DFT results

CsCl-type ruthenium monosilicide / DFT-r2SCAN / formation enthalpy -0.64 eV per atom; vs experiment: RuSi (phase not stated): formation enthalpy = -15.9 kcal/mol, or -0.345 eV/atom (298 K)
ZrSiC2 (R3m, No. 160) / DFT-r2SCAN / formation enthalpy -0.11 eV per atom
NiMo (Pm-3m, No. 221) / DFT-r2SCAN / formation enthalpy 0.34 eV per atom
Pt3Ga (I4/mcm, No. 140) / PET-OMat-S (machine-learned potential) / formation enthalpy -0.44 eV per atom; vs experiment: Pt3Ga (Pm-3m): formation enthalpy = -165 kJ/mol (powder, direct synthesis calorimetry at 1373 K)
ZnIn2Se4 (I-4) / rev-vdW-DF2 / formation enthalpy -0.56 eV per atom
CdTe (P63/mmc) / DFT-PBE / formation enthalpy -0.26 eV per atom; vs experiment: CdTe (zincblende, F-43m): formation enthalpy = -22.1 kcal/mol
HgZnAs (F-43m, No. 216) / PET-OMat-S (machine-learned potential) / formation enthalpy 0.19 eV per atom
ZrTaC2 (P4/nmm, No. 129) / revPBE (remark: doubtful: it includes the strain energy of another functional's geometry) / formation enthalpy -0.78 eV per atom
HfZr2N3 (I4/mmm, No. 139) / MACE-MPA-0 (machine-learned potential) / formation enthalpy -1.77 eV per atom
ZrVC2 (P4/mmm, No. 123) / DFT-PBEsol / formation enthalpy -0.51 eV per atom
InGaPAs (R3m, No. 160) / DFT (LDA) / formation enthalpy -0.27 eV per atom
Ti2NbCN2 (I4/mmm) / PET-OMat-S (machine-learned potential) / formation enthalpy -1.30 eV per atom
Zr3Sc (Pm-3m) / PET-OMAD-S (machine-learned potential) / formation enthalpy 0.00 eV per atom
TiNi2B (Fm-3m) / DFT-r2SCAN / formation enthalpy -0.15 eV per atom
SiGe (Imm2, No. 44) / DFT-PBE / formation enthalpy 0.13 eV per atom
WMoIrPt (Pmm2, No. 25) / PET-OMat-S (machine-learned potential) / formation enthalpy -0.31 eV per atom
NaAlGe (P4/nmm, No. 129) / DFT-PBEsol / formation enthalpy -0.20 eV per atom
α-ThSi2-type LaSi2 (I41/amd) / DFT-PBEsol / formation enthalpy -0.73 eV per atom; vs experiment: formation enthalpy = -0.633 eV/atom (298 K)
Sc4SN3 (Pm-3m) / DFT-PBE / formation enthalpy -1.69 eV per atom
Hf2TaC2N (P-3m1, No. 164) / DFT-PBEsol / formation enthalpy -1.25 eV per atom
MoRu2 (I4/mmm, No. 139) / PET-MAD-S 1.6 (machine-learned potential) / formation enthalpy 0.12 eV per atom
NbAlN2 (P3m1, No. 156) / DFT-r2SCAN / formation enthalpy -1.03 eV per atom
NiCu2Al (F-43m, No. 216) / DFT-r2SCAN / formation enthalpy -0.27 eV per atom
LuNi2Ga2 (I4/mmm, No. 139) / DFT-r2SCAN / formation enthalpy -0.55 eV per atom